Calculated properties

crystal & symmetry & case & theory & remark & result & observed \\
\hline
Hf4CNS2 & P312 & - & PBE & - & formation energy per atom -1.46 eV per atom & - \\
orthorhombic ordered Ge0.125Si0.875 & Pmm2 & at 4 GPa & Tersoff (force field) & - & mean atomic volume 19.6 Å^3/atom & - \\
GeSb2Te4 & - & sheet, +3% biaxial strain in its plane & PBEsol & doubtful & ionization potential (IP) 5.30 eV & - \\
rhombohedral Mn3PtN & R-3m & - & PBEsol & - & lattice parameter a 5.392 Å; cell parameter along the c axis 6.554 Å; calculated density 11.29 g/cm³; avg. NN distance r_NN 2.058 Å; minimum first-shell coordination distance d_min of N 1.902 Å; longest N bond length in the first coordination shell 1.902 Å & - \\
Si3C2Ge & Cm & - & PET-MAD-S 1.6 (machine-learned potential) & - & mean atomic volume 13.2 Å^3/atom & - \\
tetragonal MnAuAl4 & I422 & - & SevenNet-0 (machine-learned potential) & doubtful: it relaxed to a cell whose proportions differ from the given one's by over 8% & mean atomic volume 16.1 Å^3/atom & - \\
orthorhombic GeSi2O6 & C222 & at 12 GPa & LDA & doubtful & harmonic mean of the directional hole effective masses 1.760 m_e & - \\
tetragonal NbP & I41md & - & PET-OMat-S (machine-learned potential) & - & elastic constant C44 110.1 GPa; polycrystalline Poisson's ratio ν (Hill average) 0.252; v_L (polycrystal) 7.123 km/s; transverse wave speed c_T in a polycrystalline solid 4.101 km/s; Debye characteristic temperature from elastic data 536.3 K & C44 109 GPa (tetragonal non-centrosymmetric, single crystal, 77 K, ultrasound pulse-echo) \\
Ag2TaNbO6 & R3 & +1.2% biaxial strain in the (0001) plane & PBE & - & effective mass of electrons 0.68 m_e & - \\
trigonal Sn2Ge7C3 & P3m1 & - & MACE-MPA-0 (machine-learned potential) & - & formation energy per atom 0.50 eV per atom & - \\
monoclinic Li2CO3 & C2/m & - & RPBE & doubtful & harmonic mean of the directional hole effective masses 2.671 m_e & - \\
ZnAg3 & Pm-3m & - & CHGNet 0.3.0 (machine-learned potential) & - & lowest q = 0 optical phonon frequency ν_opt (minus sign if imaginary) 78.94 cm⁻¹ & - \\
hexagonal ordered Hf0.5Zr0.5N & P-6m2 & - & AM05 & - & N(E) within ~0.2 eV of E_F 0.281 states/eV per atom & - \\
monoclinic LiCuO & C2/c & at 2.5 GPa & optB88-vdW & - & calculated E_g 0.53 eV & - \\
trigonal ordered WSe0.25Te1.75 & P3m1 & - & vdW-DF-cx & doubtful: it includes the strain energy of another functional's geometry & formation energy per atom -0.09 eV per atom & - \\
rhombohedral Sb & - & +2.25% biaxial strain in the (11-20) plane, other dimensions held & PBEsol & - & mean in-plane stress σ_∥ (positive = tensile) 2.103 GPa & - \\
Rb3BrI2 & P-3m1 & - & WC & - & harmonic mean of the directional hole effective masses 1.305 m_e & - \\
rhombohedral KYS2 & R-3m & +3% biaxial strain in the (0001) plane & r2SCAN & - & strain energy per atom 15.05 meV per atom; mean in-plane stress σ_∥ (positive = tensile) 2.995 GPa & - \\
monoclinic Lu2Si2O7 & C2/m & +2% biaxial strain in the (001) plane & optB88-vdW & - & mean atomic volume 12.9 Å^3/atom & unstrained Lu2Si2O7 (C2/m): volume 12.51 Å³/atom (293 K, diffraction) \\
Mg4GaSb & R-3m & - & LDA & - & formation energy per atom -0.22 eV per atom & - \\
trigonal ordered AlSe0.625S0.375 & P3m1 & - & PBE+D3(BJ) & doubtful & mean atomic volume 23.3 Å^3/atom & - \\
rhombohedral BiFeAl2O6 & R3 & - & PET-OMat-S (machine-learned potential) & not the ground state & incompressibility 164 GPa & - \\
rhombohedral HfSnO4 & R-3m & at 5 GPa & vdW-DF-cx & - & mean atomic volume 10.9 Å^3/atom & - \\
orthorhombic CrPbO4 & Cmmm & -1% biaxial strain in the (001) plane & PBEsol & - & N(E) within ~0.2 eV of E_F 0.449 states/eV per atom; spin polarization around the Fermi energy 97.48 %; largest local magnetic moment (spin contribution) 1.984 μ_B; strain energy per atom 2.269 meV per atom; mean in-plane stress σ_∥ (positive = tensile) -2.566 GPa & - \\